First-principles data

* Co$_{2}$SeS in P$\bar{6}$m2: PET-OMat-S (machine-learned potential) cell volume per atom 14 Å³/atom
* BaNi$_{2}$P$_{2}$O$_{8}$ in R$\bar{3}$, (10$\bar{1}$0)-plane biaxial strain: +1.5%: GGA-PBEsol largest single-site spin moment (m$_{max}$) 1.561 Bohr magnetons, ΔE vs. the undeformed cell 1.971 meV/atom, average in-plane stress (tensile positive) 2.121 GPa; vs experimental value: unstrained BaNi2P2O8 (R-3): ordered moment = 2 μB (for Ni, 4.2 K, neutron diffraction)
* niobium tungsten sulfide (NbWS$_{4}$) in P$\bar{6}$m2, +3% biaxial strain parallel to (0001), zero out-of-plane strain: PBE+D3(BJ) average distance from each atom to its closest neighbor 2.458 Å, shortest Nb nearest-neighbour distance 2.471 Å, distance from Nb to its farthest first-shell neighbor 2.471 Å
* titanium molybdenum silicide (TiMo$_{2}$Si$_{6}$) in C222: LDA cell volume per atom 13 Å³/atom
* cadmium zinc telluride (CdZnTe$_{2}$) in P3m1, (0001)-plane biaxial strain: +2%: r²SCAN unit-cell parameter a 4.549 Å, cell parameter along the c axis 7.306 Å, ρ 5.492 g/cm³, average distance from each atom to its closest neighbor 2.718 Å, shortest Te nearest-neighbour distance 2.655 Å, distance from Te to its farthest first-shell neighbor 2.837 Å
* zirconium titanium nitride (ZrTi$_{6}$N$_{7}$) in R$\bar{3}$m: PET-OMAD-S (machine-learned potential) bulk modulus B$_{0}$ 268 GPa
* Mg$_{4}$GeSiO$_{8}$ in P3m1, +1.6% [0001] uniaxial strain: GGA-PBEsol m$_{h}$* (harmonic average over directions) 3.843 m₀, ΔE vs. the undeformed cell 2.446 meV/atom, longitudinal stress in uniaxial tension (+) or compression (−) 4.801 GPa
* MgZnO2 in P3m1, -2% biaxial strain in the (0001) plane: rigid-ion Morse (force field) ΔE vs. the undeformed cell 5.049 meV/atom, average in-plane stress (tensile positive) -3.563 GPa
* Sn$_{3}$SiGe$_{2}$ in Imm2, (001)-plane biaxial strain: -2%: GGA-PBE ΔE vs. the undeformed cell 6.234 meV/atom, average in-plane stress (tensile positive) -1.736 GPa
* hafnium zirconium selenide (Hf$_{3}$ZrSe$_{8}$) in C2/m, (100)-plane biaxial strain: +1%: GGA-PBE m$_{h}$* (harmonic average over directions) 0.515 m₀
* hafnium tin platinum selenide (HfSnPtSe$_{6}$) in P3m1, +2% [1$\bar{1}$00] uniaxial strain: SevenNet-0+D3(BJ) (machine-learned potential) ΔE vs. the undeformed cell 1.873 meV/atom, longitudinal stress in uniaxial tension (+) or compression (−) 1.288 GPa
* Fe$_{2}$Pt$_{3}$Co$_{3}$ intermetallic in P4mm, (001)-plane biaxial strain: +0.8%: GGA-PBEsol (remark: doubtful) ΔE vs. the undeformed cell 1.495 meV/atom